Calculated properties

Measurements on InSe (P63/mmc) find a band gap of 1.28 eV. β-InSe in P63/mmc was studied in DFT-HSE06, where its calculated smallest direct band-gap energy Eg,dir equals 1.20 eV. Within DFT-r2SCAN, cubic Cs2RbSbO3 in #198 is found to have a calculated smallest direct band-gap energy Eg,dir of 3.71 eV. Within DFT-HSE06, monoclinic W2O3(BO3)2 in #7 is found to have a calculated smallest direct band-gap energy Eg,dir of 4.01 eV. Within DFT-HSE06, tetragonal Cs4UO5 in #87 is found to have a calculated smallest direct band-gap energy Eg,dir of 3.48 eV. cubic double perovskite Rb2NaBiF6 was studied in DFT-HSE06, where its calculated smallest direct band-gap energy Eg,dir equals 6.45 eV, its D_calc equals 4.59 g cm⁻³ and its energy relative to competing phases equals 11 meV atom⁻¹. hexagonal CaPb2Br6 in #189 was studied in DFT-HSE06, where its calculated smallest direct band-gap energy Eg,dir equals 3.39 eV. monoclinic MgTeO4 in #13 was studied in DFT-HSE06, where its calculated smallest direct band-gap energy Eg,dir equals 3.91 eV, its D_calc equals 5.44 g cm⁻³ and its energy relative to competing phases equals -50 meV atom⁻¹. Within DFT-HSE06, Cs2CdI2Cl2 in I4/mmm is found to have a calculated smallest direct band-gap energy Eg,dir of 3.41 eV.